formula & symmetry & system & method & remark & result & experiment \\
\hline
K$_{2}$Mn$_{3}$Fe$_{2}$O$_{10}$ & C2/m, #12 & temperature: 300 & r2SCAN+U & without scattering by spins & lattice thermal conductivity in its best direction at 300 K by the Boltzmann equation in r2SCAN+U 10.73 W/(m K); mean lattice thermal conductivity with one isotope of each element at 300 K by the Boltzmann equation in r2SCAN+U 7.29 W/(m K); lattice thermal conductivity along a at 300 K by the Boltzmann equation in r2SCAN+U 10.73 W/(m K); lattice thermal conductivity along b at 300 K by the Boltzmann equation in r2SCAN+U 8.89 W/(m K); lattice thermal conductivity along c at 300 K by the Boltzmann equation in r2SCAN+U 2.75 W/(m K) & - \\
MgNiO$_{2}$ & R-3m, #166 & temperature: 300 & r2SCAN+U & without scattering by spins & lattice thermal conductivity in its best direction at 300 K by the Boltzmann equation in r2SCAN+U 26.84 W/(m K); mean lattice thermal conductivity with one isotope of each element at 300 K by the Boltzmann equation in r2SCAN+U 26.69 W/(m K); lattice thermal conductivity along a at 300 K by the Boltzmann equation in r2SCAN+U 26.84 W/(m K); lattice thermal conductivity along b at 300 K by the Boltzmann equation in r2SCAN+U 26.84 W/(m K); lattice thermal conductivity along c at 300 K by the Boltzmann equation in r2SCAN+U 21.80 W/(m K) & - \\
double perovskite Ba2MnWO6 & - & temperature: 300 & r2SCAN+U & without scattering by spins & lattice thermal conductivity in its best direction at 300 K by the Boltzmann equation in r2SCAN+U 4.30 W/(m K); mean lattice thermal conductivity with one isotope of each element at 300 K by the Boltzmann equation in r2SCAN+U 4.32 W/(m K); lattice thermal conductivity along a at 300 K by the Boltzmann equation in r2SCAN+U 4.30 W/(m K); lattice thermal conductivity along b at 300 K by the Boltzmann equation in r2SCAN+U 4.30 W/(m K); lattice thermal conductivity along c at 300 K by the Boltzmann equation in r2SCAN+U 4.30 W/(m K) & - \\
RbTlCr$_{2}$V$_{6}$O$_{16}$ & P1, #1 & temperature: 300 & r2SCAN+U & without scattering by spins & lattice thermal conductivity in its best direction at 300 K by the Boltzmann equation in r2SCAN+U 5.83 W/(m K); mean lattice thermal conductivity with one isotope of each element at 300 K by the Boltzmann equation in r2SCAN+U 2.98 W/(m K); lattice thermal conductivity along a at 300 K by the Boltzmann equation in r2SCAN+U 1.77 W/(m K); lattice thermal conductivity along b at 300 K by the Boltzmann equation in r2SCAN+U 5.83 W/(m K); lattice thermal conductivity along c at 300 K by the Boltzmann equation in r2SCAN+U 1.73 W/(m K) & - \\
Mg2W3O8 & P63mc & temperature: 300, grain: 50 & r2SCAN+U & - & lattice thermal conductivity in its best direction at 300 K by the Boltzmann equation in r2SCAN+U 23.46 W/(m K); mean lattice thermal conductivity with one isotope of each element at 300 K by the Boltzmann equation in r2SCAN+U 19.81 W/(m K); share of the heat-carrying phonons' scattering that is by four-phonon collisions at 300 K by the Boltzmann equation in r2SCAN+U 1.8 %; free path beyond which half of the heat is carried at 300 K by the Boltzmann equation in r2SCAN+U 101.9 nm; lattice thermal conductivity along a at 300 K by the Boltzmann equation in r2SCAN+U 23.46 W/(m K); lattice thermal conductivity along b at 300 K by the Boltzmann equation in r2SCAN+U 23.46 W/(m K) & - \\
NiMo(BO$_{3}$)$_{2}$ & R-3, #148 & temperature: 300 & r2SCAN+U & without scattering by spins & lattice thermal conductivity in its best direction at 300 K by the Boltzmann equation in r2SCAN+U 18.58 W/(m K); mean lattice thermal conductivity with one isotope of each element at 300 K by the Boltzmann equation in r2SCAN+U 18.08 W/(m K); lattice thermal conductivity along a at 300 K by the Boltzmann equation in r2SCAN+U 18.58 W/(m K); lattice thermal conductivity along b at 300 K by the Boltzmann equation in r2SCAN+U 18.58 W/(m K); lattice thermal conductivity along c at 300 K by the Boltzmann equation in r2SCAN+U 14.94 W/(m K) & - \\
MoBO4 & I41/amd & temperature: 300 & r2SCAN+U & without scattering by spins & lattice thermal conductivity in its best direction at 300 K by the Boltzmann equation in r2SCAN+U 56.99 W/(m K); mean lattice thermal conductivity with one isotope of each element at 300 K by the Boltzmann equation in r2SCAN+U 43.64 W/(m K); lattice thermal conductivity along a at 300 K by the Boltzmann equation in r2SCAN+U 33.19 W/(m K); lattice thermal conductivity along b at 300 K by the Boltzmann equation in r2SCAN+U 33.19 W/(m K); lattice thermal conductivity along c at 300 K by the Boltzmann equation in r2SCAN+U 56.99 W/(m K) & - \\
CuBe2AlO4 & P-3m1 & temperature: 300, grain: 20 & r2SCAN+U & - & lattice thermal conductivity in its best direction at 300 K by the Boltzmann equation in r2SCAN+U 100.71 W/(m K); mean lattice thermal conductivity with one isotope of each element at 300 K by the Boltzmann equation in r2SCAN+U 87.55 W/(m K); share of the heat-carrying phonons' scattering that is by four-phonon collisions at 300 K by the Boltzmann equation in r2SCAN+U 6.4 %; free path beyond which half of the heat is carried at 300 K by the Boltzmann equation in r2SCAN+U 52.6 nm; lattice thermal conductivity along a at 300 K by the Boltzmann equation in r2SCAN+U 100.71 W/(m K); lattice thermal conductivity along b at 300 K by the Boltzmann equation in r2SCAN+U 100.71 W/(m K) & - \\
Cu3O2 & Cmmm & temperature: 300 & r2SCAN+U & without scattering by spins & lattice thermal conductivity in its best direction at 300 K by the Boltzmann equation in r2SCAN+U 15.10 W/(m K); mean lattice thermal conductivity with one isotope of each element at 300 K by the Boltzmann equation in r2SCAN+U 9.96 W/(m K); lattice thermal conductivity along a at 300 K by the Boltzmann equation in r2SCAN+U 7.36 W/(m K); lattice thermal conductivity along b at 300 K by the Boltzmann equation in r2SCAN+U 6.92 W/(m K); lattice thermal conductivity along c at 300 K by the Boltzmann equation in r2SCAN+U 15.10 W/(m K) & - \\
Sr2WO5 & P212121 & temperature: 300 & r2SCAN+U & - & lattice thermal conductivity in its best direction at 300 K by the Boltzmann equation in r2SCAN+U 1.48 W/(m K); mean lattice thermal conductivity with one isotope of each element at 300 K by the Boltzmann equation in r2SCAN+U 1.10 W/(m K); share of the heat-carrying phonons' scattering that is by four-phonon collisions at 300 K by the Boltzmann equation in r2SCAN+U 17.9 %; free path beyond which half of the heat is carried at 300 K by the Boltzmann equation in r2SCAN+U 1.4 nm; lattice thermal conductivity along a at 300 K by the Boltzmann equation in r2SCAN+U 0.85 W/(m K); lattice thermal conductivity along b at 300 K by the Boltzmann equation in r2SCAN+U 0.95 W/(m K) & - \\
NaCuO$_{2}$ & C2/m, #12 & temperature: 300 & r2SCAN+U & - & lattice thermal conductivity in its best direction at 300 K by the Boltzmann equation in r2SCAN+U 41.12 W/(m K); mean lattice thermal conductivity with one isotope of each element at 300 K by the Boltzmann equation in r2SCAN+U 19.14 W/(m K); share of the heat-carrying phonons' scattering that is by four-phonon collisions at 300 K by the Boltzmann equation in r2SCAN+U 14.0 %; free path beyond which half of the heat is carried at 300 K by the Boltzmann equation in r2SCAN+U 25.7 nm; lattice thermal conductivity along a at 300 K by the Boltzmann equation in r2SCAN+U 6.06 W/(m K); lattice thermal conductivity along b at 300 K by the Boltzmann equation in r2SCAN+U 41.12 W/(m K) & - \\
VO & Pmmn, #59 & temperature: 300 & r2SCAN+U & without scattering by spins & lattice thermal conductivity in its best direction at 300 K by the Boltzmann equation in r2SCAN+U 70.05 W/(m K); mean lattice thermal conductivity with one isotope of each element at 300 K by the Boltzmann equation in r2SCAN+U 59.83 W/(m K); lattice thermal conductivity along a at 300 K by the Boltzmann equation in r2SCAN+U 70.05 W/(m K); lattice thermal conductivity along b at 300 K by the Boltzmann equation in r2SCAN+U 57.48 W/(m K); lattice thermal conductivity along c at 300 K by the Boltzmann equation in r2SCAN+U 51.84 W/(m K) & - \\
CuCrO2 & R-3m & temperature: 300 & r2SCAN+U & without scattering by spins & lattice thermal conductivity in its best direction at 300 K by the Boltzmann equation in r2SCAN+U 76.56 W/(m K); mean lattice thermal conductivity with one isotope of each element at 300 K by the Boltzmann equation in r2SCAN+U 70.34 W/(m K); lattice thermal conductivity along a at 300 K by the Boltzmann equation in r2SCAN+U 63.73 W/(m K); lattice thermal conductivity along b at 300 K by the Boltzmann equation in r2SCAN+U 63.73 W/(m K); lattice thermal conductivity along c at 300 K by the Boltzmann equation in r2SCAN+U 76.56 W/(m K) & thermal conductivity = 5.5 W/(m K) (polycrystal, 300 K) \\
K$_{2}$ZnV$_{2}$O$_{7}$ & P-42$_{1}$m, #113 & temperature: 300 & r2SCAN+U & - & lattice thermal conductivity in its best direction at 300 K by the Boltzmann equation in r2SCAN+U 1.18 W/(m K); mean lattice thermal conductivity with one isotope of each element at 300 K by the Boltzmann equation in r2SCAN+U 1.00 W/(m K); share of the heat-carrying phonons' scattering that is by four-phonon collisions at 300 K by the Boltzmann equation in r2SCAN+U 22.2 %; free path beyond which half of the heat is carried at 300 K by the Boltzmann equation in r2SCAN+U 9.6 nm; lattice thermal conductivity along a at 300 K by the Boltzmann equation in r2SCAN+U 1.18 W/(m K); lattice thermal conductivity along b at 300 K by the Boltzmann equation in r2SCAN+U 1.18 W/(m K) & - \\
MgMo$_{2}$O$_{7}$ & P2$_{1}$/c, #14 & temperature: 300 & r2SCAN+U & - & lattice thermal conductivity in its best direction at 300 K by the Boltzmann equation in r2SCAN+U 1.33 W/(m K); mean lattice thermal conductivity with one isotope of each element at 300 K by the Boltzmann equation in r2SCAN+U 1.08 W/(m K); share of the heat-carrying phonons' scattering that is by four-phonon collisions at 300 K by the Boltzmann equation in r2SCAN+U 39.9 %; free path beyond which half of the heat is carried at 300 K by the Boltzmann equation in r2SCAN+U 1.8 nm; lattice thermal conductivity along a at 300 K by the Boltzmann equation in r2SCAN+U 1.33 W/(m K); lattice thermal conductivity along b at 300 K by the Boltzmann equation in r2SCAN+U 1.20 W/(m K) & - \\
SrPb3Cu8O8 & P-1 & temperature: 300 & r2SCAN+U & - & lattice thermal conductivity in its best direction at 300 K by the Boltzmann equation in r2SCAN+U 1.74 W/(m K); mean lattice thermal conductivity with one isotope of each element at 300 K by the Boltzmann equation in r2SCAN+U 1.42 W/(m K); share of the heat-carrying phonons' scattering that is by four-phonon collisions at 300 K by the Boltzmann equation in r2SCAN+U 16.3 %; free path beyond which half of the heat is carried at 300 K by the Boltzmann equation in r2SCAN+U 19.9 nm; lattice thermal conductivity along a at 300 K by the Boltzmann equation in r2SCAN+U 1.38 W/(m K); lattice thermal conductivity along b at 300 K by the Boltzmann equation in r2SCAN+U 1.39 W/(m K) & - \\
PtTiO4 & Cmmm & temperature: 300 & r2SCAN+U & - & lattice thermal conductivity in its best direction at 300 K by the Boltzmann equation in r2SCAN+U 49.96 W/(m K); mean lattice thermal conductivity with one isotope of each element at 300 K by the Boltzmann equation in r2SCAN+U 30.10 W/(m K); share of the heat-carrying phonons' scattering that is by four-phonon collisions at 300 K by the Boltzmann equation in r2SCAN+U 6.6 %; free path beyond which half of the heat is carried at 300 K by the Boltzmann equation in r2SCAN+U 54.6 nm; lattice thermal conductivity along a at 300 K by the Boltzmann equation in r2SCAN+U 20.54 W/(m K); lattice thermal conductivity along b at 300 K by the Boltzmann equation in r2SCAN+U 19.07 W/(m K) & - \\
LuVWO$_{6}$ & Pna2$_{1}$, #33 & temperature: 300 & r2SCAN+U & without scattering by spins & lattice thermal conductivity in its best direction at 300 K by the Boltzmann equation in r2SCAN+U 7.65 W/(m K); mean lattice thermal conductivity with one isotope of each element at 300 K by the Boltzmann equation in r2SCAN+U 6.57 W/(m K); lattice thermal conductivity along a at 300 K by the Boltzmann equation in r2SCAN+U 5.26 W/(m K); lattice thermal conductivity along b at 300 K by the Boltzmann equation in r2SCAN+U 6.63 W/(m K); lattice thermal conductivity along c at 300 K by the Boltzmann equation in r2SCAN+U 7.65 W/(m K) & - \\
Ca4VO5 & I4/m & temperature: 300 & r2SCAN+U & without scattering by spins & lattice thermal conductivity in its best direction at 300 K by the Boltzmann equation in r2SCAN+U 17.46 W/(m K); mean lattice thermal conductivity with one isotope of each element at 300 K by the Boltzmann equation in r2SCAN+U 17.33 W/(m K); lattice thermal conductivity along a at 300 K by the Boltzmann equation in r2SCAN+U 16.95 W/(m K); lattice thermal conductivity along b at 300 K by the Boltzmann equation in r2SCAN+U 16.95 W/(m K); lattice thermal conductivity along c at 300 K by the Boltzmann equation in r2SCAN+U 17.46 W/(m K) & - \\
TlCuO & C2/c & temperature: 300 & r2SCAN+U & - & lattice thermal conductivity in its best direction at 300 K by the Boltzmann equation in r2SCAN+U 0.35 W/(m K); mean lattice thermal conductivity with one isotope of each element at 300 K by the Boltzmann equation in r2SCAN+U 0.33 W/(m K); share of the heat-carrying phonons' scattering that is by four-phonon collisions at 300 K by the Boltzmann equation in r2SCAN+U 26.8 %; free path beyond which half of the heat is carried at 300 K by the Boltzmann equation in r2SCAN+U 1.8 nm; lattice thermal conductivity along a at 300 K by the Boltzmann equation in r2SCAN+U 0.35 W/(m K); lattice thermal conductivity along b at 300 K by the Boltzmann equation in r2SCAN+U 0.33 W/(m K) & - \\
Ti$_{5}$Sn$_{3}$O$_{16}$ & P-4m2, #115 & temperature: 300 & r2SCAN+U & - & lattice thermal conductivity in its best direction at 300 K by the Boltzmann equation in r2SCAN+U 7.87 W/(m K); mean lattice thermal conductivity with one isotope of each element at 300 K by the Boltzmann equation in r2SCAN+U 6.13 W/(m K); share of the heat-carrying phonons' scattering that is by four-phonon collisions at 300 K by the Boltzmann equation in r2SCAN+U 12.0 %; free path beyond which half of the heat is carried at 300 K by the Boltzmann equation in r2SCAN+U 12.2 nm; lattice thermal conductivity along a at 300 K by the Boltzmann equation in r2SCAN+U 7.87 W/(m K); lattice thermal conductivity along b at 300 K by the Boltzmann equation in r2SCAN+U 7.87 W/(m K) & - \\
RbNi$_{2}$GaO$_{6}$ & C2/m, #12 & temperature: 300 & r2SCAN+U & - & lattice thermal conductivity in its best direction at 300 K by the Boltzmann equation in r2SCAN+U 17.68 W/(m K); mean lattice thermal conductivity with one isotope of each element at 300 K by the Boltzmann equation in r2SCAN+U 12.67 W/(m K); share of the heat-carrying phonons' scattering that is by four-phonon collisions at 300 K by the Boltzmann equation in r2SCAN+U 9.9 %; free path beyond which half of the heat is carried at 300 K by the Boltzmann equation in r2SCAN+U 24.5 nm; lattice thermal conductivity along a at 300 K by the Boltzmann equation in r2SCAN+U 17.33 W/(m K); lattice thermal conductivity along b at 300 K by the Boltzmann equation in r2SCAN+U 17.68 W/(m K) & - \\
CuTaO$_{3}$ & R-3c, #167 & temperature: 300 & r2SCAN+U & - & lattice thermal conductivity in its best direction at 300 K by the Boltzmann equation in r2SCAN+U 6.07 W/(m K); mean lattice thermal conductivity with one isotope of each element at 300 K by the Boltzmann equation in r2SCAN+U 5.44 W/(m K); share of the heat-carrying phonons' scattering that is by four-phonon collisions at 300 K by the Boltzmann equation in r2SCAN+U 18.2 %; free path beyond which half of the heat is carried at 300 K by the Boltzmann equation in r2SCAN+U 8.7 nm; lattice thermal conductivity along a at 300 K by the Boltzmann equation in r2SCAN+U 5.10 W/(m K); lattice thermal conductivity along b at 300 K by the Boltzmann equation in r2SCAN+U 5.10 W/(m K) & - \\
NiO & Fm-3m & temperature: 300 & r2SCAN+U & without scattering by spins & lattice thermal conductivity in its best direction at 300 K by the Boltzmann equation in r2SCAN+U 42.05 W/(m K); mean lattice thermal conductivity with one isotope of each element at 300 K by the Boltzmann equation in r2SCAN+U 43.74 W/(m K); lattice thermal conductivity along a at 300 K by the Boltzmann equation in r2SCAN+U 42.05 W/(m K); lattice thermal conductivity along b at 300 K by the Boltzmann equation in r2SCAN+U 42.05 W/(m K); lattice thermal conductivity along c at 300 K by the Boltzmann equation in r2SCAN+U 42.05 W/(m K) & thermal conductivity = 30 W/(m K) (300 K), thermal conductivity = 45 W/(m K) (298 K) \\
CuPd$_{2}$O$_{3}$ & Cccm, #66 & temperature: 300 & r2SCAN+U & without scattering by spins & lattice thermal conductivity in its best direction at 300 K by the Boltzmann equation in r2SCAN+U 59.56 W/(m K); mean lattice thermal conductivity with one isotope of each element at 300 K by the Boltzmann equation in r2SCAN+U 58.51 W/(m K); lattice thermal conductivity along a at 300 K by the Boltzmann equation in r2SCAN+U 59.56 W/(m K); lattice thermal conductivity along b at 300 K by the Boltzmann equation in r2SCAN+U 46.92 W/(m K); lattice thermal conductivity along c at 300 K by the Boltzmann equation in r2SCAN+U 57.58 W/(m K) & - \\
ZnNi$_{3}$O$_{2}$(SeO$_{3}$)$_{2}$ & R-3m, #166 & temperature: 300 & r2SCAN+U & without scattering by spins & lattice thermal conductivity in its best direction at 300 K by the Boltzmann equation in r2SCAN+U 8.27 W/(m K); mean lattice thermal conductivity with one isotope of each element at 300 K by the Boltzmann equation in r2SCAN+U 7.55 W/(m K); lattice thermal conductivity along a at 300 K by the Boltzmann equation in r2SCAN+U 8.27 W/(m K); lattice thermal conductivity along b at 300 K by the Boltzmann equation in r2SCAN+U 8.27 W/(m K); lattice thermal conductivity along c at 300 K by the Boltzmann equation in r2SCAN+U 5.69 W/(m K) & - \\
CsCuO & P2$_{1}$/c, #14 & temperature: 300 & r2SCAN+U & - & lattice thermal conductivity in its best direction at 300 K by the Boltzmann equation in r2SCAN+U 0.65 W/(m K); mean lattice thermal conductivity with one isotope of each element at 300 K by the Boltzmann equation in r2SCAN+U 0.46 W/(m K); share of the heat-carrying phonons' scattering that is by four-phonon collisions at 300 K by the Boltzmann equation in r2SCAN+U 23.0 %; free path beyond which half of the heat is carried at 300 K by the Boltzmann equation in r2SCAN+U 3.2 nm; lattice thermal conductivity along a at 300 K by the Boltzmann equation in r2SCAN+U 0.39 W/(m K); lattice thermal conductivity along b at 300 K by the Boltzmann equation in r2SCAN+U 0.65 W/(m K) & - \\
NiPtO$_{4}$ & P4$_{1}$22, #91 & temperature: 300, grain: 50 & r2SCAN+U & - & lattice thermal conductivity in its best direction at 300 K by the Boltzmann equation in r2SCAN+U 52.93 W/(m K); mean lattice thermal conductivity with one isotope of each element at 300 K by the Boltzmann equation in r2SCAN+U 54.09 W/(m K); share of the heat-carrying phonons' scattering that is by four-phonon collisions at 300 K by the Boltzmann equation in r2SCAN+U 2.0 %; free path beyond which half of the heat is carried at 300 K by the Boltzmann equation in r2SCAN+U 247.4 nm; lattice thermal conductivity along a at 300 K by the Boltzmann equation in r2SCAN+U 50.77 W/(m K); lattice thermal conductivity along b at 300 K by the Boltzmann equation in r2SCAN+U 50.77 W/(m K) & - \\
NiMnF6 & R-3 & temperature: 300 & r2SCAN+U & without scattering by spins & lattice thermal conductivity in its best direction at 300 K by the Boltzmann equation in r2SCAN+U 12.04 W/(m K); mean lattice thermal conductivity with one isotope of each element at 300 K by the Boltzmann equation in r2SCAN+U 9.70 W/(m K); lattice thermal conductivity along a at 300 K by the Boltzmann equation in r2SCAN+U 8.48 W/(m K); lattice thermal conductivity along b at 300 K by the Boltzmann equation in r2SCAN+U 8.48 W/(m K); lattice thermal conductivity along c at 300 K by the Boltzmann equation in r2SCAN+U 12.04 W/(m K) & - \\
NaAgCo$_{2}$O$_{4}$ & P-3m1, #164 & temperature: 300 & r2SCAN+U & - & lattice thermal conductivity in its best direction at 300 K by the Boltzmann equation in r2SCAN+U 59.63 W/(m K); mean lattice thermal conductivity with one isotope of each element at 300 K by the Boltzmann equation in r2SCAN+U 44.53 W/(m K); share of the heat-carrying phonons' scattering that is by four-phonon collisions at 300 K by the Boltzmann equation in r2SCAN+U 8.3 %; free path beyond which half of the heat is carried at 300 K by the Boltzmann equation in r2SCAN+U 52.4 nm; lattice thermal conductivity along a at 300 K by the Boltzmann equation in r2SCAN+U 59.63 W/(m K); lattice thermal conductivity along b at 300 K by the Boltzmann equation in r2SCAN+U 59.63 W/(m K) & - \\
Cs$_{3}$Cu$_{5}$O$_{4}$ & C2/m, #12 & temperature: 300 & r2SCAN+U & - & lattice thermal conductivity in its best direction at 300 K by the Boltzmann equation in r2SCAN+U 0.50 W/(m K); mean lattice thermal conductivity with one isotope of each element at 300 K by the Boltzmann equation in r2SCAN+U 0.37 W/(m K); share of the heat-carrying phonons' scattering that is by four-phonon collisions at 300 K by the Boltzmann equation in r2SCAN+U 24.7 %; free path beyond which half of the heat is carried at 300 K by the Boltzmann equation in r2SCAN+U 1.2 nm; lattice thermal conductivity along a at 300 K by the Boltzmann equation in r2SCAN+U 0.25 W/(m K); lattice thermal conductivity along b at 300 K by the Boltzmann equation in r2SCAN+U 0.35 W/(m K) & - \\
V2Si4O11 & P1 & temperature: 300 & r2SCAN+U & without scattering by spins & lattice thermal conductivity in its best direction at 300 K by the Boltzmann equation in r2SCAN+U 12.62 W/(m K); mean lattice thermal conductivity with one isotope of each element at 300 K by the Boltzmann equation in r2SCAN+U 9.45 W/(m K); lattice thermal conductivity along a at 300 K by the Boltzmann equation in r2SCAN+U 12.61 W/(m K); lattice thermal conductivity along b at 300 K by the Boltzmann equation in r2SCAN+U 11.12 W/(m K); lattice thermal conductivity along c at 300 K by the Boltzmann equation in r2SCAN+U 5.44 W/(m K) & - \\